Computed values

crystal; space group; case; measured; theory; calculated band gap [eV]
orthorhombic I4 K1 Tl3; Cmmm, #65; -; -; hybrid DFT (HSE06); 3.04
orthorhombic Au1 Si2 Sr1; Cmcm, #63; fixed SrPdSi2 cell; -; hybrid DFT (HSE06); 0.00
tetragonal Ge9 Pb1; I-4m2, #119; biaxial ε∥ = -0.5%, (100) plane; -; GFN1-xTB (tight binding); 0.00
orthorhombic Al2 As3 In3 P2; Imm2, #44; -; -; hybrid DFT (HSE06); 1.49
tetragonal Ag2 Al8 Ni3 Rh3; P4/mmm, #123; -; -; HSEsol; 0.00
rhombohedral Bi2 Ge1 Se4; R-3m, #166; -; -; DFT-LDA; 0.00
tetragonal Ir8 Si1; I4/mmm, #139; fixed Ni8Si cell; -; HSEsol; 0.00
trigonal Bi4 Se7 Si1; P-3m1, #164; -; -; TASK; 0.92
tetragonal As1 B4 P3; I-42m, #121; under uniaxial strain of -3% in the [001] direction, other dimensions fixed; -; DFT-LDA; 0.80
rhombohedral Al4 Pt1 Ru3; R-3m, #166; -; -; hybrid DFT (HSE06); 0.00
r-BN; R3m; +3% shear strain between [1-100] and [11-20]; unstrained BN (3-layer polytype, R3m): optical gap 5.95 eV (8 K, micro-photoluminescence); r2SCAN+rVV10; 4.45
Cs2PbHgCl6; Fm-3m; -3.6% uniaxial strain along [111], other dimensions held; -; hybrid DFT (HSE06); 2.16
tetragonal ordered BaMg0.75Zn0.25; P4/mmm, #123; -; -; DFT (PBEsol); 0.00
Pb2Sn2AsSb3; C2; on the lattice of Cd2Sn2AsSb3; -; DFT (r2SCAN); 0.00
tetragonal Ga4 Hg3 Sr2 Zn1; P-4m2, #115; -; -; DFT (r2SCAN); 0.00
orthorhombic Xe (xenon); Fmmm, #69; -; Xe (solid): band gap 9.3 eV (solid, at zero pressure); HSE06+D3; 7.31
trigonal Cd1 Hg1 S1 Te1; P3m1, #156; biaxial ε∥ = +1%, (11-20) plane; -; DFT (r2SCAN); 0.00
trigonal Nb1 Se2 Sn2 Te4; P3m1, #156; -; -; HSE06+D3(BJ); 0.00
tetragonal Al2 Ru1; I4/mmm, #139; +1.5% biaxial strain parallel to (100), zero out-of-plane strain; unstrained Al2 Ru1 (Fddd): band gap 0.3 eV (polycrystal, 95% dense, Arrhenius fit of resistivity above 500 K); SG4; 0.00
monoclinic Hf4 In5 Pt2; P2/m, #10; -2.25% biaxial strain parallel to (001), zero out-of-plane strain; -; DFT (PBEsol); 0.00
MgAsP; Pna21; -; -; DD-RSH-CAM; 2.12
orthorhombic C1 Cr1 N4 Zr4; Imm2, #44; -; -; PBEsol+DMFT; 0.00
rhombohedral Mg2 S5 Se2 Sn5; R3m, #160; -; -; hybrid DFT (HSE06); 0.00
orthorhombic Hg2 Mg1 Se6 Zn3; Pmm2, #25; -; -; GW (G0W0 from r2SCAN); 1.43